Computed values

Q: What does r2SCAN+rVV10 give for monoclinic NiCr2S4 (P2_1/m) (remark: the magnetic order is undecided)?
A: The largest atomic moment is 2.60 μB, the magnetisation is 0.00 T and the size of the spin polarisation at Fermi level is 0.0 %.
As measured, NiCr2S4 (C2/m) has an ordered moment of 1.57 μB (for Cr, 1.8 K, powder neutron diffraction).

Task: estimate the r2SCAN result for orthorhombic Sc2Ti2Ru7As6 (Fmmm).
Answer: density 8.60 g/cm³, cohesive energy 5.35 eV/atom and states at Fermi level 0.73 per eV per atom

Task: estimate the r2SCAN result for orthorhombic Sr(ClO4)2 (Fddd).
Answer: energy of formation -0.70 eV/atom
As measured, Sr(ClO4)2 (phase not stated) has a formation enthalpy of -772.8 kJ/mol, or -0.7281 eV/atom (298 K).

Task: estimate the r2SCAN result for LiZrRuH6 (F-43m).
Answer: density 4.78 g/cm³, energy above competing phases 9 meV/atom, cohesive energy 3.45 eV/atom and states at Fermi level 0.39 per eV per atom